Computed values

When IrW$_3$Ti$_4$Si$_8$ (space group Pm) (pressurized to 12 GPa) is calculated with GGA-PBE, the theoretical E$_g$ is 0.0 eV.

We ran PET-OMat-S (machine-learned potential) on InYN$_2$ (space group Cmmm) and found that its E$_{form}$ is -0.8 eV/atom.

We ran PBE+U on GdRu₆GaGe₅ (space group #183) and found that its net magnetic moment μ is 0.5 μ_B/atom.

When ZrSiSe4 (space group P-4m2) (at 4 GPa) is calculated with GGA-PBEsol, the theoretical E$_g$ is 0.0 eV.

When V$_3$NaK$_2$O$_9$ (space group Pm) is calculated with r²SCAN, the net magnetic moment μ is 0.0 μ_B/atom.

We ran LDA on SnGeS$_3$Se (space group P1) (under biaxial strain of +1.5% in the (001) plane) and found that its theoretical E$_g$ is 1.7 eV.

When HfAl$_2$BaO$_6$ (space group R32) is calculated with LDA, the orientationally averaged effective hole mass (harmonic average) is 1.076 m_0.

When Zn$_3$Hg$_2$CdSe$_6$ (space group Cm) is calculated with SevenNet-l3i5+D3(BJ) (machine-learned potential) (remark: without LO-TO splitting), the highest optical phonon frequency at Γ is 211 1/cm.

We ran rigid-ion Morse (force field) on SnGeSi2O8 (space group P2/m) and found that its average volume per atom is 9 Å³ per atom.

When Heusler FeCo$_2$Ge is calculated with GGA-PBE, the Fermi-surface average of v$_F$ is 3.215 10⁵ m/s and the maximum spin magnetic moment on a single atom is 2.892 μ_B.

When a free-standing 2D crystal of bismuth triselenide (Bi$_2$Se$_3$) is calculated with r²SCAN, the electron affinity χ is 5.0 eV.

We ran r²SCAN on SnTiBa$_2$O$_6$ (space group P4/mmm) and found that its crystallographic density D$_x$ is 6.630 g cm⁻³, its mean nearest-neighbor separation is 2.176 Å, its a-axis length is 5.744 Å, its c is 4.079 Å and its average Sn-site bond length (6 nearest neighbors) is 2.068 Å.

When Sn$_3$Ag$_{12}$Sb (space group Pmm2) is calculated with GGA-PBEsol, the average volume per atom is 18 Å³ per atom.

When ZrTiO4 (space group Pnc2) is calculated with HSE, the theoretical direct gap E$_g$,dir is 4.804 eV. In experiments on ZrTiO4 (alloy, Pbcn), the band gap is 3.65 eV (diffuse reflectance at room temperature).

When CuAu-ordered Ga2AsP (space group P-4m2) (-3% biaxial strain in the (001) plane) is calculated with PW91, the orientationally averaged effective hole mass (harmonic average) is 0.133 m_0, the energy relative to the unstrained structure is 16.15 meV/atom and the direction-averaged in-plane stress σ$_{ip}$ (positive for tension) is -4.033 GPa.

When C (space group Fd-3m) (+2% biaxial strain in the (001) plane, other dimensions held) is calculated with r²SCAN, the lowest optical-branch frequency at the BZ center (negative for an imaginary mode) is 1267 1/cm.

We ran GGA-PBEsol on Hf3Co4Ni2Si6 (space group Fmmm) and found that its crystallographic density D$_x$ is 8.976 g cm⁻³, its mean nearest-neighbor separation is 2.345 Å, its a-axis length is 5.227 Å, its length of lattice vector b is 9.581 Å and its c is 15.62 Å.

We ran r²SCAN on cementite-type trinickel carbide (+3.6% [001] uniaxial strain, lateral dimensions fixed) and found that its electronic DOS in a window of about ±0.4 eV centered on the Fermi energy is 0.687 states/eV per atom, its energy relative to the unstrained structure is 11.90 meV/atom and its tension-positive uniaxial stress is 11.30 GPa.

We ran MACE-MPA-0 (machine-learned potential) on HfSiO4 (space group F-43m) (at 1.5 GPa) and found that its average volume per atom is 23 Å³ per atom. In experiments on HfSiO4 (I41/amd) at ambient pressure, the volume is 10.73 Å³/atom (diffraction).

When Ru2O3 (space group R-3c) is calculated with GGA-PBE, the electronic DOS in a window of about ±0.2 eV centered on the Fermi energy is 0.632 states/eV per atom.

We ran GGA-PBEsol on Mg3ZnO4 (space group Imm2) (+2% uniaxial strain along [100]) and found that its CBM effective mass is 0.30 m_0.

When Pt (space group Fm-3m) is calculated with GGA-PBEsol, the average volume per atom is 15 Å³ per atom. Experiment gives Pt (Fm-3m) a volume of 15.08 Å³/atom (diffraction).

When Al$_4$SbAs$_3$ (space group P$\bar{4}$3m) ((001) biaxial strain, ε$_∥$ = +1.5%, ε$_⊥$ = 0) is calculated with GFN1-xTB (tight binding), the energy relative to the unstrained structure is 4.485 meV/atom and the direction-averaged in-plane stress σ$_{ip}$ (positive for tension) is 2.034 GPa.

We ran GGA-PBE on MoWN$_2$ (space group Pmm2) and found that its lowest optical-branch frequency at the BZ center (negative for an imaginary mode) is 95.47 1/cm.

When SnNbSe$_2$Te$_2$ (space group P2/m) (under biaxial strain of -4.5% in the (001) plane) is calculated with LDA, the electronic DOS in a window of about ±0.2 eV centered on the Fermi energy is 0.429 states/eV per atom.

When SiO2 (space group Cc) is calculated with GGA-PBEsol, the theoretical E$_g$ is 5.6 eV. When SiO2 (quartz, P3121) is measured, the band gap is 9.0 eV (approximate).

When BaPO$_3$ (space group P2$_1$/c) is calculated with GGA-PBEsol, the average volume per atom is 17 Å³ per atom.

We ran r²SCAN on IrCo2 (space group I4/mcm) and found that its electronic DOS in a window of about ±0.4 eV centered on the Fermi energy is 0.994 states/eV per atom, its electron spin polarization in an energy window around E$_F$ is -41.66 % and its maximum spin magnetic moment on a single atom is 2.059 μ_B.

We ran GGA-PBE on A-type lanthanum(III) oxide and found that its average volume per atom is 17 Å³ per atom. Experimentally, La2O3 (Ia-3) has a volume of 18.62 Å³/atom (diffraction).

When rock-salt TiC (space group Fm-3m) is calculated with GGA-PBE, the crystallographic density D$_x$ is 4.890 g cm⁻³, the mean nearest-neighbor separation is 2.166 Å, the a-axis length is 4.333 Å and the average Ti-site bond length (6 nearest neighbors) is 2.166 Å. Experiment gives it a density of 4.93 g/cm³ (fcc) and a = 4.328 Å (rock-salt (B1), diffraction database reference).

When bcc molybdenum is calculated with LDA, the electronic DOS in a window of about ±0.2 eV centered on the Fermi energy is 0.622 states/eV per atom, the Fermi-surface average of v$_F$ is 8.175 10⁵ m/s, the G$_{VRH}$ is 131.2 GPa, the aggregate Young's modulus Y (VRH) is 342.7 GPa, the elastic constant C$_{11}$ is 516.6 GPa and the elastic constant C$_{12}$ is 183.4 GPa. As measured, Mo (Im-3m) has a shear modulus of 125 GPa (polycrystal, 293 K), a Young's modulus of 317 GPa (bcc, 294 K), a C11 of 463.7 GPa (single crystal, 273 K) and a C12 of 172 GPa (bcc, single crystal, 300 K, adiabatic).

We ran GGA-PBE on TiAl (space group P-6m2) and found that its lowest optical-branch frequency at the BZ center (negative for an imaginary mode) is 178.9 1/cm.